First-principles data

ordered Sb$_2$S$_{1.5}$Te$_{1.5}$ [P1, triclinic], Pb-on-Sb substitution (Pb$_{\mathrm{Sb}}$) (site 2 of 4), 1 in 12 by GGA-PBEsol -> lattice parameter along the a axis 4.075 Å, unit-cell edge length b 6.991 Å, unit-cell parameter c 10.23 Å, ⟨d$_{NN}$⟩ (dopant site, 6-fold coordination) 3.055 Å, volumetric strain based on volume per atom 1.156 %
beta-InSe [P63/mmc], sheet, 3 layers by PET-OMat-S+D3(BJ) (machine-learned potential) -> cleavage energy E$_{cl}$ 0.3 J/m^2
YScInN$_3$ [Imm2, orthorhombic], (010) surface, 9.5 Å film by PW91 (remark: doubtful: it includes the strain energy of another functional's geometry) -> surface energy 0.9 J/m^2
4H-GeC [P63mc], neutral Ge vacancy (site 1 of 2), under -2% of biaxial strain in the (0001) plane, 32-atom cell by MS2 (remark: doubtful: the moment doesn't fit the electron count, so bands are partly filled on this k-mesh) -> calculated largest energy gap near the Fermi level 0.757 eV, calculated energy separation between the highest filled and lowest empty states 0.000 eV
In$_3$PAs$_2$ [Imm2, orthorhombic] by DFT-LDA -> lowest optical phonon frequency at Γ (imaginary shown as negative) 53.01 cm^-1
Ti$_2$IrNiSi$_2$ [Pmn2$_1$, orthorhombic], (100) surface, 3.7 Å film by MACE-MPA-0 (machine-learned potential) -> surface energy 2.2 J/m^2
BaNi$_2$As$_2$ [C2/m, monoclinic], (001) surface, 11.9 Å film by PET-OMat-S (machine-learned potential) -> surface energy 0.5 J/m^2
PtNiSi2 [Pmn21], (100) surface, 3.5 Å film by GGA-PBE -> surface energy 1.5 J/m^2
HgIn, (11-20) film, about 7 Å thick, with Ag for the outermost Hg by GGA-PBE (remark: doubtful) -> average DOS within approximately ±0.2 eV of the Fermi level 0.494 states/eV per atom
Mn2PdNi, (110) film, about 8 Å thick (on the ordered crystal's own axes), with Co for the outermost Mn by GGA-PBEsol -> average nearest-neighbor distance 2.419 Å, out-of-plane distance between the outermost atoms 6.190 Å, distance from a substituent to the closest unsubstituted atom of the slab 2.330 Å
W3MoSe8 [P-6m2], Fe substituting for W (site 2 of 2), 1 in 9 by GGA-PBE (remark: doubtful) -> total magnetization of the cell 0.315 Bohr magnetons, highest spin magnetic moment among all atomic sites 0.227 Bohr magnetons
NaHFCl [R3m, rhombohedral], (11$\bar{2}$0) surface, 10.2 Å film by PW91 -> ionization potential 7.0 eV
marcasite-type ruthenium diantimonide [Pnnm, orthorhombic] by GGA-PBE -> lattice parameter along the a axis 6.018 Å, unit-cell edge length b 6.744 Å, unit-cell parameter c 3.223 Å, mass density 8.748 g/cm3, average nearest-neighbor distance 2.649 Å, shortest interatomic contact 2.649 Å; vs experiment: a = 5.951, b = 6.674, c = 3.179 Å (X-ray diffraction, on the paper's own axes), density 9.18 g/cm³ (loellingite, 298 K)
NaBiSSe [R3m, rhombohedral], (11$\bar{2}$0) surface, 4.1 Å film by GGA-PBE -> calculated energy gap 2.1 eV
IrCoGeSi, slab cut parallel to the (100) plane, about 14 Å thick (on the ordered crystal's own axes), with Pd for the outermost Ge by r²SCAN -> average DOS within approximately ±0.2 eV of the Fermi level 0.338 states/eV per atom, spin polarization around the Fermi energy 4.62 %, highest spin magnetic moment among all atomic sites 1.609 Bohr magnetons
ordered ZnS$_{0.25}$Se$_{0.25}$Te$_{0.5}$ [P3m1, trigonal] by SevenNet-l3i5 (machine-learned potential) -> lowest optical phonon frequency at Γ (imaginary shown as negative) 33.10 cm^-1
MgSn$_5$O$_6$ [Pm, monoclinic], two-dimensional crystal, 2 layers by revTPSS -> hole eff. mass (directional harmonic avg.) 1.581 mₑ
SiGe2N4 [P21/m], (010) surface, 7.6 Å film by optB86b-vdW -> ionization potential 6.1 eV
ZrAl3-type Pd$_3$Tl [I4/mmm, tetragonal], neutral interstitial H (H$_{\mathrm{i}}$), 32-atom cell, Pd-rich by r²SCAN -> E$_f$ -0.4 eV
PdNi$_4$ [C2/m, monoclinic] by SevenNet-0 (machine-learned potential) -> V/N 12 Å3/atom
Co [Fm-3m], (001) surface, 19.3 Å film by GGA-PBEsol -> workfunction 4.8 eV; vs experiment: Co (fcc, Fm-3m): work function 5 eV
SiSn [P3m1] by GGA-PBEsol -> V/N 27 Å3/atom
Pd3Pt3Ga2 [Fmmm] by WC (remark: doubtful: it includes the strain energy of another functional's geometry) -> Pt$_3$Ga–Pd$_3$Ga mixing energy (Pm$\bar{3}$m endmembers as reference) -3.973 meV/atom
alpha-diplatinum silicide, (100) surface, 7.9 Å film by GGA-PBEsol -> average nearest-neighbor distance 2.430 Å, slab thickness d between the centres of the outermost atoms 5.991 Å, shortest interatomic contact 2.406 Å
ordered YScAl$_{0.5}$In$_{1.5}$N$_4$ [P2, monoclinic] by GGA-PBE -> hole eff. mass (directional harmonic avg.) 0.650 mₑ, highest Γ-point phonon frequency of the simulation cell 637.9 cm^-1
stishovite (SiO2) [P42/mnm], (110) surface, 5.9 Å film by GGA-PBEsol -> surface energy 1.1 J/m^2; vs experiment: SiO2 (amorphous): mean surface energy 0.27 J/m² (surface enthalpy)
W2GeSi3 [Fdd2], As substituting for Si (next to 3 Ge, 2 Si and 5 W), 1 in 12 by DFT-LDA -> average DOS within approximately ±0.4 eV of the Fermi level 0.192 states/eV per atom
ordered SrHf$_{0.5}$Zr$_{0.5}$O$_3$ [I4/m, tetragonal] by GGA-PBE (remark: doubtful) -> hole eff. mass (directional harmonic avg.) 2.250 mₑ
ordered As$_2$S$_{1.5}$Se$_{1.5}$, two-dimensional crystal by MACE-MPA-0 (machine-learned potential) -> formation enthalpy -0.1 eV per atom
RuAl2 [I4/mmm], (110) surface, 8.8 Å film by GGA-PBEsol -> surface energy 2.0 J/m^2
InGaSe2 [P-6m2], Al substituting for Ga, 1 in 8 by PBE+D3(BJ) -> lattice parameter along the a axis 3.899 Å, unit-cell parameter c 16.26 Å, ⟨d$_{NN}$⟩ (dopant site, 4-fold coordination) 2.472 Å, volumetric strain based on volume per atom 0.105 %
9R lithium by GGA-PBEsol -> lattice parameter along the a axis 3.073 Å, unit-cell parameter c 22.44 Å; vs experiment: a = 3.101, c = 22.765 Å (20 K, diffraction)